When Cd5S6SeZn2 (space group R3m, no. 160) is calculated with hybrid DFT (HSE06), the calculated band gap is 2.17 eV.

We ran HSE06+D3(BJ) on W3S5Se (space group P3m1) and found that its calculated band gap is 1.32 eV.

When Cu2Se3Si (space group Cc, no. 9) ((010)-plane biaxial strain: +0.75%) is calculated with B3LYP, the calculated band gap is 1.67 eV.

When PbSnTe2 (space group Amm2, no. 38) is calculated with TPSS, the calculated band gap is 0.27 eV.

When scheelite-type rubidium perrhenate ((100)-plane biaxial strain: +3%) is calculated with GW (G₀W₀@PBE), the calculated band gap is 7.27 eV.

We ran DFT-LDA on NbPt2Se8Sn (space group P2/m, no. 10) and found that its calculated band gap is 0.00 eV.

We ran hybrid DFT (HSE06) on Mg2MoO5 (space group Cmcm, no. 63) and found that its calculated band gap is 3.08 eV.

In experiments on K2TeBr6 (P21/c), the optical gap is 2.17 eV (optical). We ran DD-RSH-CAM on potassium hexabromotellurate (space group I4/m, no. 87) and found that its calculated band gap is 3.79 eV.

Experiment gives Nb2O5 (phase not stated) a band gap of 3.4 eV (n-type). We ran hybrid DFT (HSE06) on niobium(V) oxide (space group C2/m, no. 12) (shear strain of +2.25% between the [100] and [010] directions) and found that its calculated band gap is 4.13 eV.

When AlCuHg2Se4 (space group Cm, no. 8) (-1% axial strain in the [001] direction) is calculated with DFT (r2SCAN) (remark: doubtful: the gap is so narrow that the bands may be crossed or inverted), the calculated band gap is 0.02 eV.

When AgInPd2Sc4 (space group R-3m, no. 166) ((11-20)-plane biaxial strain: +0.5%) is calculated with DFT (PBEsol), the calculated band gap is 0.00 eV.

When AlYZn2 (space group Fm-3m, no. 225) is calculated with HSE03, the calculated band gap is 0.00 eV.

We ran hybrid DFT (HSE06) on AsCs2Tl (space group Amm2, no. 38) and found that its calculated band gap is 0.70 eV.

When GaLi2ScSe2Te2 (space group P1, no. 1) is calculated with AM05, the calculated band gap is 0.99 eV.

When AuBa4Bi2Cu (space group P4/mmm, no. 123) is calculated with HSE12s, the calculated band gap is 0.35 eV.

We ran hybrid DFT (HSE06) on BeHgSe5Zn3 (space group C2, no. 5) (ordered Imm2 structure with 20% unlike-atom pairs) and found that its calculated band gap is 1.86 eV.

When Ge3Y (space group I4/mmm, no. 139) is calculated with optB88-vdW, the calculated band gap is 0.00 eV.

When CuSbTe3 (space group Cmc2_1, no. 36) is calculated with DFT (PBEsol), the calculated band gap is 0.00 eV.

When Al2GeS (space group I-42d, no. 122) is calculated with hybrid DFT (HSE06), the calculated band gap is 1.79 eV.

We ran hybrid DFT (HSE06) on Al2CoPt (space group P1, no. 1) and found that its calculated band gap is 0.00 eV.

When Ti3VO8 (space group Immm) (+1.5% biaxial strain in the (100) plane) is calculated with hybrid DFT (HSE06), the calculated band gap is 2.24 eV.

We ran DFT (PBEsol) on AgBaGa2 (space group Cmcm, no. 63) and found that its calculated band gap is 0.00 eV.

When Li2PbF6 (space group R3) is calculated with DFT-LDA, the calculated band gap is 3.32 eV.

When GaHg2NaS4 (space group Fmm2, no. 42) is calculated with evGW0@r2SCAN, the calculated band gap is 1.82 eV.

We ran r2SCAN+D3(BJ) on BBrClI (space group P2_1/m, no. 11) and found that its calculated band gap is 3.65 eV.

We ran HSEsol on Mg2STe (space group P1, no. 1) and found that its calculated band gap is 2.58 eV.

When carbon ditelluride (space group P4_2/mnm, no. 136) is calculated with DFT-LDA, the calculated band gap is 0.91 eV.

As measured, Ga2S3 (Cc) at ambient pressure has a band gap of 3.2 eV. When gallium(III) sulfide (space group R-3m, no. 166) (under 4.5 GPa pressure) is calculated with HSE06+D3(BJ), the calculated band gap is 0.56 eV.

We ran HSE06+D3(BJ) on AlSbSe2Te (space group P3m1, no. 156) and found that its calculated band gap is 0.00 eV.

In experiments on Ca3OSi (Pnma), the band gap is 0.87 eV (powder, diffuse reflectance). When orthorhombic antiperovskite Ca3OSi (space group Pnma, no. 62) is calculated with hybrid DFT (HSE06), the calculated band gap is 0.66 eV.

In experiments on Ag2GeS4Sr (tetragonal), the band gap is 1.73 eV. We ran SCAN+rVV10 on Ag2GeS4Sr (space group Pmn2_1, no. 31) and found that its calculated band gap is 1.64 eV.

As measured, AlGa3N4 (alloy, P63mc) has a band gap of 3.95 eV (film, 106 nm, 300 K, spectroscopic ellipsometry). We ran TPSSh on AlGa3N4 (space group Amm2, no. 38) (keeping the AlIn3N4 lattice) and found that its calculated band gap is 1.53 eV.